DFT results

r2SCAN meta-GGA predicts that the (110) face of MgZrPtPd intermetallic in F4̄3m (film 11.4 angstroms in thickness) has a calculated energy gap of 0.00 eV.
HSE06 hybrid DFT gives a (101)-oriented film of TiHg intermetallic (thickness of about 14 Å, with substitution of the outermost Hg by Cd) a calculated energy gap of 0.00 eV.
HSE06 hybrid DFT gives CuSnSb₂ (copper tin antimonide) in I4̄2d a calculated energy gap of 0.00 eV.
r2SCAN+D3(BJ) gives a sheet of HfSeHBr in R3m (2 layers) a calculated energy gap of 1.23 eV.
DFT (PBEsol) predicts that the (110) face of MgMo₄Ir₅ intermetallic in P4/mmm (film 5.9 angstroms in thickness) has a calculated energy gap of 0.00 eV.
HSE06 hybrid DFT gives the (101) face of Ba₃Sr₄ intermetallic in I4/mmm (film 9.5 angstroms in thickness) a calculated energy gap of 0.00 eV.
M06-HF gives RbSc₅Te₈ (rubidium scandium telluride) in C2/m a calculated energy gap of 5.86 eV.
DFT (PBEsol) predicts that the (100) face of CaTi₂Ir₂ intermetallic in I4/mmm (film 6.3 angstroms in thickness) has a calculated energy gap of 0.00 eV.
HSE12s predicts that a (0001)-oriented film of CrAl₃ intermetallic (thickness of about 9 Å, with substitution of the outermost Al by In) has a calculated energy gap of 0.00 eV.
HISS gives a (110)-oriented film of MgRuGa intermetallic (film thickness ~14 Å) a calculated energy gap of 0.00 eV.
HSE06 hybrid DFT gives the (110) face of Hf₂InB₂ (hafnium indium boride) in Cmmm (film 12.1 angstroms in thickness) a calculated energy gap of 0.00 eV.
HSE12s predicts that the (112̄0) face of Ti₂AgAl₃ intermetallic in P3m1 (film 5.8 angstroms in thickness) has a calculated energy gap of 0.00 eV.
r2SCAN+D3(BJ)-ATM predicts that the (100) face of Ag₂CuInS₄ (silver copper indium sulfide) in I4̄ (film 8.4 angstroms in thickness) has a calculated energy gap of 0.00 eV.
SG4 predicts that AlB2-type yttrium diboride in P6/mmm has a calculated energy gap of 0.00 eV. As measured, it has a band gap of 0 eV (metallic, no gap).
vdW-DF3-opt1 predicts that La₄Y₄Sc intermetallic in I4/mmm has a calculated energy gap of 0.00 eV.
r2SCAN meta-GGA gives the (112̄0) face of SrPdSb (strontium palladium antimonide) in P6̄m2 (film 4.5 angstroms in thickness) a calculated energy gap of 0.00 eV.
HSE06 hybrid DFT predicts that the (0001) face of RhAl₃ intermetallic in P6₃/mmc (film 15.5 angstroms in thickness) has a calculated energy gap of 0.00 eV.
DFT (PBEsol) predicts that the (110) surface of Pd7Al3 in C2/m (11.6 Å film) has a calculated energy gap of 0.00 eV.
HSE06 hybrid DFT gives MnFe8Pd3 in Pmmm a calculated energy gap of 0.00 eV.
PBEsol+DMFT predicts that copper stannate in Pmma has a calculated energy gap of 2.09 eV.
HSE06+D3(BJ) gives Hf2PtS2Se4 in Cm a calculated energy gap of 1.48 eV.
HSE06 hybrid DFT gives the (001) face of BaCaPb intermetallic in Pnma (film 9.6 angstroms in thickness) a calculated energy gap of 0.37 eV.
HSE06 hybrid DFT gives a (100)-oriented film of Co₃Pt₄Ni₂ intermetallic (about 8 Å thick, orientation given in the ordered crystal's axes, with aluminum in place of the outermost platinum) a calculated energy gap of 0.00 eV.
HSE06 hybrid DFT gives uranium trisilicide in Pm3̄m a calculated energy gap of 0.00 eV. Experimentally, it has a band gap of 0 eV (cubic, metallic, no gap).
HSEsol gives the (110) AsNV₃ surface in Cmcm (film 5.9 angstroms in thickness) a calculated energy gap of 0.00 eV. In experiments on bulk AsNV3 (filled Re3B type, Cmcm), the band gap is 0 eV (a metal, no gap).
HSE06 hybrid DFT predicts that the (111) face of Ni₂As (nickel arsenide) in Fm3̄m (film 9.3 angstroms in thickness) has a calculated energy gap of 0.00 eV.
HSE12s predicts that the (001) face of In₄Bi intermetallic in C2/m (film 16.5 angstroms in thickness) has a calculated energy gap of 0.00 eV.
HSE06 hybrid DFT gives the (110) face of IrRhZnSi (iridium rhodium zinc silicide) in F4̄3m (film 8.4 angstroms in thickness) a calculated energy gap of 0.00 eV.
r2SCAN meta-GGA gives the (112̄0) C₂N₂NbTi₃ surface in R3m (film 4.6 angstroms in thickness) a calculated energy gap of 0.00 eV.
HSE06 hybrid DFT predicts that Ba₈Zn₃HgO₁₂ (barium zinc mercury oxide) in P1 has a calculated energy gap of 3.56 eV.
HSE06 hybrid DFT predicts that molybdenum ditelluride in P6₃mc has a calculated energy gap of 1.30 eV. Measurements on MoTe2 (2H hexagonal, P63/mmc) find a band gap of 0.83 eV.
r2SCAN meta-GGA gives Nb2WTiC4 in R3m a calculated energy gap of 0.00 eV.